compound, space group, case, measured, functional, remark, result
wurtzite LiCl, -, -, LiCl (Fm-3m): volume 17.00 Å³/atom (diffraction), r2SCAN+rVV10, -, average volume per atom 20.1 Å³/atom
orthorhombic Hf2ZrN, #65, -, -, "Eliashberg theory (on r2SCAN's linear response, with PBEsol's spin-orbit correction)", -, "linear specific heat coefficient γ_el (r2SCAN, incl. any SOC correction) 4.78 mJ/(mol K²); anisotropic Eliashberg Tc with the r2SCAN functional (incl. SOC correction, if any) 0.0 K; λ_ep 0.30; isotropic Migdal–Eliashberg critical temperature 0.0 K; r2SCAN λ⟨ω²⟩ with spin-orbit correction where applied 266 meV²; ω_log (r2SCAN, with any SOC correction) 20.5 meV"
hexagonal Hf2CSb, #194, -, -, "Meep, on r2SCAN+rVV10", -, dense-line contrast of the mask 95.0 %; best focus (BF) difference between two pitches on the photomask 6.4 nm
monoclinic CaMg3Zn, #11, -, -, r²SCAN, -, ΔH_f -0.12 eV/atom
Mg2Ga2Te5, P-3m1, "bands: hse06, direction: fastest, kelvin: 300, field: 100, length: 50", -, ensemble Monte Carlo (on r2SCAN's valleys corrected by HSE06), -, peak electron drift velocity 1.34 10⁷ cm/s; field E at which electron v_d reaches 90% of v_max 19 kV/cm; field E_peak of maximum electron drift velocity 26 kV/cm; drop in electron drift velocity from its peak to its value at twice the peak field 23 %; drift velocity of electrons in an electric field of 100 kV/cm 0.82 10⁷ cm/s; mean electron energy ⟨E⟩ (F = 100 kV/cm) 0.481 eV
LiGaGe2Te6, Cc, -, -, HSEsol, -, computed band gap 1.05 eV
orthorhombic K2BeSe2, #72, -, -, r²SCAN, -, conduction-band density of states effective mass 0.29 mₑ; DOS effective mass m_d* for holes 2.85 mₑ; smallest vertical gap to the next band up among states near the conduction band edge 0.89 eV; lightest principal electron mass 0.28 mₑ; largest principal value of the conduction-band effective mass tensor 0.32 mₑ; splitting between the spin-up and spin-down conduction band minima 0.00 eV
trigonal CaZn2N2, #164, -, -, r2SCAN+rVV10, -, ΔH_f -0.60 eV/atom
Ra4ZrTi3O12, I4mm, -, -, HSE06, -, magnetization M 0.00 μ_B/atom
MgZn2P2, P-3m1, (0001) surface, -, r²SCAN, -, ionization potential 4.50 eV
tetragonal CaRh2Ge2, #139, -, -, r²SCAN, -, "electrical resistivity of a square nanowire 8 nm wide at 300 K (r2SCAN, with any SOC correction) 22.5 micro-ohm cm; Drude momentum relaxation time of electrons at 300 K in r2SCAN, with any spin-orbit coupling correction included 19.6 fs; r2SCAN Ziman electron-phonon resistivity at 77 K, SOC-corrected where applicable 1.99 micro-ohm cm; plasma frequency (r2SCAN, with any SOC correction) 4.35 eV; relative increase in electron-phonon resistivity with temperature at 300 K in r²SCAN (spin-orbit correction included, if any) 0.364 % per K; resistivity anisotropy ρ_max/ρ_min (r2SCAN, with any spin-orbit correction) 1.92"
HfOS, P213, -, -, r2SCANh, -, computed band gap 3.97 eV
orthorhombic Y3AlO6, #36, -, -, HSE06, without LO-TO splitting, ω_max(Γ) 760 cm⁻¹
tetragonal CoPt2, #141, -, -, "r2SCAN, with independent particles", -, imaginary part of the film's refractive index at 248 nm 2.24; real part of the film's complex refractive index at 248 nm 1.29
hexagonal CaRh6B4, #191, -, -, r²SCAN, -, "proportion of the positive part of the thermal expansion coefficient α at 300 K cancelled by phonons with Grüneisen parameter γ < 0, from the r2SCAN functional 1 %; r2SCAN full-QHA average linear CTE at 300 K 7.7 ppm/°C"
monoclinic Sr6Y2Al4O15, #5, -, -, BSE on r2SCAN, -, O K-edge XLD 1.54 Mb; Bethe-Salpeter exciton binding energy E_b of the first O 1s absorption peak 0.5 eV